Calculations on hexagonal Ga2Ni4ZrLa [P-6m2] with DFT-LDA yield a computed VBM–CBM gap of 0.00 eV.
With hybrid DFT (HSE06), we obtain for cubic ordered MgS0.25Se0.75 [Pm-3m] (+1.6% uniaxial strain along [110], other dimensions held) a computed VBM–CBM gap of 2.67 eV.
With hybrid DFT (HSE06), we obtain for Ni3TeO6-type ScSbMn2O6 (remark: not the ground state) a computed VBM–CBM gap of 3.31 eV.
Calculations on rhombohedral LuCdAsS [R3m] with DFT (r2SCAN) yield a computed VBM–CBM gap of 1.27 eV.
Calculations on cubic CuPdLaY [F-43m] with DFT (PBEsol) yield a computed VBM–CBM gap of 0.00 eV.
Calculations on monoclinic ordered Cs1.5Rb0.5PdTe2 [C2] (at 2 GPa) with revPBE0 yield a computed VBM–CBM gap of 1.90 eV.
With hybrid DFT (HSE06), we obtain for LiAgAl2Se4 [I-4] a computed VBM–CBM gap of 3.12 eV.
With GW (G₀W₀@HSE06), we obtain for monoclinic SiBr2Cl [C2/m] (at 0.5 GPa) a computed VBM–CBM gap of 7.17 eV.
Measurements on V2Zn3O8 (Cmce) at ambient pressure find a band gap of 2.96 eV (powder, UV-vis absorption edge with integrating sphere). With Hartree-Fock, we obtain for triclinic V2Zn3O8 [P-1] (at 5 GPa) a computed VBM–CBM gap of 13.81 eV.
Calculations on trigonal SnGe5Se5Te [P3m1] (at 1.5 GPa) with B3LYP (remark: doubtful: it relaxed to a cell whose proportions differ from the given one's by over 8%) yield a computed VBM–CBM gap of 1.28 eV.
With hybrid DFT (HSE06), we obtain for rhombohedral ordered Cd0.4Mg0.6S0.2Se0.8 [R3m] a computed VBM–CBM gap of 2.35 eV.
Calculations on Ga3B2P5 [R3m] (on the lattice of Ga3B2As5) with AK13 yield a computed VBM–CBM gap of 1.10 eV.
With B3LYP, we obtain for rhombohedral KScSe2 [R3m] a computed VBM–CBM gap of 2.91 eV.
Calculations on InTaSe4 [P2/c] (+1% uniaxial strain along [100]) with HISS+SOC (remark: doubtful) yield a computed VBM–CBM gap of 0.48 eV.
As measured, CaI2 (P-3m1) has a band gap of 6.0 eV. Calculations on CdI2-type CaI2 with HSE06+D3 yield a computed VBM–CBM gap of 4.75 eV.
Calculations on In2Ga2STe3 [P3m1] (+1.5% biaxial strain in the (0001) plane) with DFT-LDA (remark: doubtful: the gap is so narrow that the bands may be crossed or inverted) yield a computed VBM–CBM gap of 0.11 eV.